DFT results

Cd₂Zn₃Se₄Te [Imm2], +3% isotropic strain within the (001) plane / r2SCAN+D4 / hole effective mass (harmonic mean over directions) 0.292 mₑ / total energy per atom referenced to zero strain 8.382 meV per atom / average in-plane stress (tensile positive) 1.662 GPa
Hf3Zr2N5 [Immm], -4.5% uniaxial strain along [010] / PBEsol / calculated energy band gap 0.0 eV
double perovskite Ba₂CaWO₆ [Fm3̄m], +0.8% isotropic strain within the (001) plane / PET-MAD-S 1.6 (machine-learned potential) / volume per atom 15 Å³ per atom [lab value: unstrained Ba2CaWO6 (I4/m): volume = 14.76 Å³/atom (diffraction)]
Y2CaSe4 [Fd-3m] / PBE / lowest ω_opt(Γ) (< 0 if imaginary) 46.21 cm^-1